Sr3CaS4 in P4/mmm; PET-OMat-S+D3(BJ) (machine-learned potential); E_form -2.30 eV per atom
TiVNiSi3 in Amm2; MACE-MPA-0 (machine-learned potential); G_Hill 62.63 GPa; Hill-averaged Young's modulus 166.3 GPa; Voigt-Reuss-Hill Poisson ratio ν_VRH 0.328; longitudinal wave velocity of the polycrystalline aggregate 6.817 km/s; shear sound speed (polycrystalline) 3.450 km/s; Debye characteristic temperature from elastic data 493.3 K
CdSb2SeSCl2 in Cm; GGA-PBEsol; density ρ 4.973 g/cc; mean nearest-neighbor separation 2.762 angstrom; a-axis lattice constant 14.21 angstrom; b 3.846 angstrom; lattice parameter c 6.833 angstrom; conventional-cell β 105.9 degrees
Au9CuAg2 in Cmmm, at 8 GPa; HISS; DOS near E_F (about ±0.4 eV) 0.207 states/eV per atom
HfSiO4 in I41/amd, +1% biaxial strain in the (001) plane, other dimensions held; HSE; calculated E_g 7.12 eV [expt.: unstrained HfSiO4 (amorphous): band gap 6.0 eV]
MgCd3S3Te in P3m1; PET-OMat-S (machine-learned potential); B_0 47 GPa
SrMnBi2 in I-4m2, at 3 GPa; r2SCANh; average volume per atom 28.6 Å3/atom [expt.: SrMnBi2 (I4/mmm) at ambient pressure: volume 30.32 Å³/atom (diffraction)]
ZrAl3-type MnPd3, (100)-plane biaxial strain: +2%; SCAN; calculated E_g 0.00 eV